PBE+U predicts that NiZrO3 in #148 has a volume of 11.7 Å³ per atom.
LDA predicts that anatase (TiO2) (uniaxially strained by +2% along [001]) (remark: without LO-TO splitting) has a highest zone-center phonon of 652 cm⁻¹. Experimentally, unstrained TiO2 (anatase, I41/amd) has a highest zone-centre phonon of 639 cm⁻¹ (powder, Raman).
PET-OMat-S (machine-learned potential) gives TaCd3 in #221 a bulk modulus of 99 GPa.
GGA-PBEsol predicts that WSiC2 in #160 has a volume of 11.5 Å³ per atom.
r²SCAN gives W in Im-3m a density of states within about 0.2 eV of the Fermi level of 0.392 states/eV per atom, a mean Fermi velocity of 8.737 10⁵ m/s, a shear modulus (Hill average) of 158.9 GPa, a Young's modulus (Hill average) of 411.2 GPa, an elastic constant C11 of 570.1 GPa and an elastic constant C12 of 212.9 GPa. In experiments on W (Im-3m), the shear modulus is 157 GPa (polycrystal, 298 K, typical value, isotropic), the Young's modulus is 400 GPa (bulk), the C11 is 523 GPa (single crystal, 293 K) and the C12 is 205 GPa (cubic, single crystal, 298 K, adiabatic).
SevenNet-l3i5 (machine-learned potential) predicts that Ga2AlAsSb2 in #156 (remark: without LO-TO splitting) has a highest zone-center phonon of 316 cm⁻¹.
LDA gives ScInTe3 in P3m1 a computed smallest direct gap of 0.508 eV.
GGA-PBEsol gives Hg6S3SeTe2 in #156 (remark: doubtful) a formation energy of -0.13 eV per atom.